Computed values

Pd4Si3Ge [Pm]; DFT-PBEsol; volume 14.9 Å³/atom
Bi2Te2O7 [C2/m], +2% uniaxial strain along [100]; DSH; calculated smallest direct gap 5.053 eV
Pt3Se8 [R-3]; hybrid DFT (HSE06); lowest optical phonon at the zone centre (negative if imaginary) 41.90 cm⁻¹
rutile GeO2 [P42/mnm], +0.8% uniaxial strain parallel to [001]; DFT (r2SCAN); mean transverse strain -0.268 %
Nb2WMo [P4/mmm]; MACE-MPA-0 (machine-learned potential) (remark: without LO-TO splitting); highest zone-center phonon frequency 256 cm-1
HfAuIn [F-43m]; rSCAN (remark: doubtful: it includes the strain energy of another functional's geometry); formation energy -0.49 eV/atom
Ca2Pd2CoNiP4 [C222]; PET-OMat-S (machine-learned potential); lowest optical phonon at the zone centre (negative if imaginary) 91.94 cm⁻¹
Mo2S2SeTe [P3m1]; r2SCAN+rVV10; density 6.313 g/cm³; mean distance to the nearest neighbour 2.513 Å; lattice constant a 3.321 Å; lattice constant c 12.73 Å; mean distance from the Mo site to its 6 nearest neighbours 2.532 Å
CuTaO3 [R-3c]; N12; calculated smallest direct gap 0.982 eV; vs experimental value: band gap = 2.23 eV (powder, diffuse reflectance)
BaMoSe4 [I41/a]; DFT-PBEsol (remark: without LO-TO splitting); highest zone-center phonon frequency 353 cm-1
Ti3Zn2Al [P4/mmm]; r2SCAN+SOC; volume 15.4 Å³/atom
brownmillerite Sr2In2O5 [Ima2], +1.6% uniaxial strain along [100]; DFT-PBEsol; calculated band gap 0.94 eV
Pb2CdI6 [P-31m], pressurized to 6 GPa; HISS+SOC; calculated smallest direct gap 2.204 eV
CoBi2O6 [P-31m], +1.6% uniaxial strain along [0001]; LDA+U; density of states within about 0.2 eV of the Fermi level 0.186 states/eV per atom; spin polarisation near the Fermi level -93.94 %; largest spin moment on one atom 2.668 μB
Ga3In2Bi5 [I-4m2]; DFT (r2SCAN); density of states within about 0.2 eV of the Fermi level 0.076 states/eV per atom
TiMo2NbC2 [Pm]; DFT (r2SCAN); phonon-limited resistivity at 300 K 27.9 μΩ cm
PdCuBiO [P4/nmm]; hybrid DFT (HSE06) (remark: without LO-TO splitting); highest zone-center phonon frequency 540 cm-1
Cu3Sn4 [C2/m]; DFT (r2SCAN); lattice constant a 12.51 Å; lattice constant b 4.217 Å; lattice constant c 5.477 Å; density 8.015 g/cm³; mean distance to the nearest neighbour 2.670 Å; β of the conventional cell 107.3 °
CsRb2TcO4 [I-4]; DFT-PBEsol; shear modulus (Hill average) 9.58 GPa; Young's modulus (Hill average) 25.75 GPa; elastic constant C11 61.65 GPa; elastic constant C12 22.72 GPa; elastic constant C13 23.50 GPa
In2CO [I-42d]; hybrid DFT (HSE06); calculated smallest direct gap 0.799 eV
Sc4AuAg3 [P4/mmm]; DFT (r2SCAN); volume 19.8 Å³/atom
Cd6TiO8 [Fm-3m]; SevenNet-0 (machine-learned potential) (remark: without LO-TO splitting); highest zone-center phonon frequency 533 cm-1
GaAl2P3 [P3m1], at 0.5 GPa; DFT (r2SCAN); lowest optical phonon at the zone centre (negative if imaginary) 86.88 cm⁻¹; mean lattice thermal conductivity at 300 K 54.41 W/(m K); lattice thermal conductivity across the c axis at 300 K 62.26 W/(m K); lattice thermal conductivity along the c axis at 300 K 38.72 W/(m K); mean lattice thermal conductivity at 300 K with a single isotope of each element 55.70 W/(m K)
ScAs3Se6 [R3m]; rVV10; formation energy -0.49 eV/atom